First-principles data

Crystal  Space group  System  Method  Remark  Cell volume per atom [Å³/atom]  experimental value
gadolinium lanthanum ruthenium silicide GdLaRu₄Si₄  Cmmm, No. 65  -  GGA-PBEsol  -  16.9  -
marcasite FeS₂  -  +1.6% axial strain in the [001] direction  r²SCAN  -  13.7  unstrained FeS2 (Pnnm): volume = 13.61 Å³/atom (diffraction)
RbPdIn  F-43m  at 1.5 GPa  GGA-PBEsol  -  28.5  -
RuNiGeSi  P21  +0.5% uniaxial strain along [010]  PET-OMat-S (machine-learned potential)  -  13.0  -
cubic TiS2  Fd-3m  -  GFN1-xTB (tight binding)  -  18.8  TiS2 (C2/m): volume = 39.12 Å³/atom (diffraction)
barium zirconium titanium oxide Ba₃ZrTi₂O₉  Amm2, No. 38  -  GGA-PBE  -  14.2  -
L12 Ni₃Fe  -  biaxially strained by -4.5% in the (001) plane  GGA-PBE  -  10.6  unstrained Ni3Fe (Pm-3m): volume = 11.14 Å³/atom (diffraction)
Pt-Au compound PtAu  P6̄m2, No. 187  -  EAM (force field)  -  16.1  -
LiPdGa2  Fm-3m  -  SevenNet-l3i5 (machine-learned potential)  -  14.9  volume = 13.87 Å³/atom (diffraction)
PbSi₂C₃  P3m1, No. 156  1.5 GPa  PET-OMat-S (machine-learned potential)  -  12.9  -
tantalum hafnium silicide TaHfSi  P3₂12, No. 153  -  GGA-PBE  -  17.9  -
sodium iron arsenide NaFeAs  P4/nmm, No. 129  -  r²SCAN  doubtful  17.3  -